Calculated properties

[LDA] GaCu3 (space group #221): average volume per atom = 11.6 Å^3/atom
[r2SCAN] LaAuO2 (space group #166): average volume per atom = 19.4 Å^3/atom
[rVV10] Zr2HfNbSe8 (space group #12), +2% biaxial strain in the (100) plane, other dimensions held (remark: without LO-TO splitting): highest Γ-point phonon frequency = 236 cm^-1
[r2SCAN] Mg4Sn3GeSb8 (space group #1): average volume per atom = 34.0 Å^3/atom
[LDA] InB3N4 (space group #8), +0.5% biaxial strain in the (001) plane: calculated E_g = 0.69 eV
[PBEsol] Al3PAsSb (space group #8), at 1.5 GPa (remark: without LO-TO splitting): highest Γ-point phonon frequency = 425 cm^-1
[PBEsol] Y3ScCu4 (space group #123), on the lattice of Y3ScIr4: calculated E_g = 0.00 eV
[PBEsol] PbHgSeTe (space group #8): average Pb-site bond length (4 nearest neighbors) = 3.088 angstrom
[r2SCAN] Ti4TaCo3 (space group #123), -0.8% uniaxial strain along [110]: lattice parameter along the a axis = 2.988 angstrom, lattice constant c = 12.53 angstrom, ρ = 8.149 g/cc, ⟨d_NN⟩ = 2.583 angstrom, shortest Ti–X distance (X in the first shell) = 2.524 angstrom, maximum first-shell bond length around titanium = 2.988 angstrom
[SevenNet-l3i5 (machine-learned potential)] TaAuAl (space group #194): minimum optical phonon frequency ω_min at the Γ point (imaginary modes negative) = 51.38 cm^-1
[rev-vdW-DF2] SrPtSn2Si (space group #107): D(E) averaged from about 0.2 eV below to about 0.2 eV above E_F = 0.291 states/eV per atom
[rVV10] TiSnTe4 (space group #156), -1.5% biaxial strain in the (0001) plane: average volume per atom = 30.8 Å^3/atom
[r2SCAN] Ti2AlSiGe (space group #44): E_f = -0.52 eV per atom
[r²SCAN+D3(BJ)-ATM] Ca2ZrTiO6 (space group #12): average volume per atom = 12.1 Å^3/atom
[MACE-MPA-0 (machine-learned potential)] V4Fe5CoAl2 (space group #139): Debye temperature Θ_D from the average sound velocity = 480.0 K
[PBEsol] AuCu (space group Pmma): E_f = -0.05 eV per atom [observed: AuCu (P4/mmm): formation enthalpy = -17.99 kJ/mol (320 K, liquid tin solution calorimetry)]
[PBEsol] Cr2Rh (space group #227): incompressibility = 277 GPa
[LDA] SrBrCl (space group F-43m): average volume per atom = 28.6 Å^3/atom
[r²SCAN-L] dialuminum trisulfide (space group #12): relative energy E_rel (reference: I41md structure) = 8.66 meV atom⁻¹
[PET-OMat-S+D3(BJ) (machine-learned potential)] lithium iodide (space group #164), +1% uniaxial strain along [1-100]: ΔE vs. the undeformed cell = 0.127 meV atom⁻¹, uniaxial stress (tension positive) = 0.132 GPa
[MN12-SX] thallium(I) orthovanadate (space group #44), +1.5% uniaxial strain along [100], other dimensions held: calculated E_g = 3.40 eV
[HSE06+D3] HgB2C8N8 (space group #164) (remark: without LO-TO splitting): highest Γ-point phonon frequency = 2419 cm^-1
[r2SCAN] In4SnGeS2 (space group #82): average volume per atom = 29.4 Å^3/atom
[PET-MAD-S 1.6 (machine-learned potential)] K2CaZrS4 (space group #10): VRH shear modulus G = 30.92 GPa, Young's modulus (Voigt–Reuss–Hill average) = 76.08 GPa, isotropic Poisson ratio (VRH) = 0.230, longitudinal sound velocity v_l (polycrystalline) = 5.589 km/s, transverse sound velocity v_t of the polycrystalline aggregate = 3.308 km/s, Debye temperature Θ_D from the average sound velocity = 374.0 K
[AM05+SOC] Ca3FeNb2O9 (space group #164): net spin moment = 0.12 μ_B/atom
[SevenNet-0 (machine-learned potential)] Zr7Cr (space group Cmmm): minimum optical phonon frequency ω_min at the Γ point (imaginary modes negative) = 31.77 cm^-1
[r2SCAN] CaPdBr5 (space group C2/c): average volume per atom = 30.5 Å^3/atom
[r2SCAN] Na2TlInBr4 (space group #10), +1.5% uniaxial strain along [100]: average volume per atom = 31.5 Å^3/atom
[LAK] TiAg (space group #51), +1.2% biaxial strain in the (010) plane: net spin moment = 0.68 μ_B/atom
[PET-OMat-S (machine-learned potential)] hexagonal MnCoGe, +0.8% biaxial strain in the (10-10) plane (remark: without LO-TO splitting): highest Γ-point phonon frequency = 285 cm^-1
[HSE06] BaNbNiAs2 (space group #119) (remark: doubtful: it includes the strain energy of another functional's geometry): E_f = -0.83 eV per atom
[N12] Al4SiO8 (space group C2/m) (remark: doubtful: it includes the strain energy of another functional's geometry): E_f = -2.95 eV per atom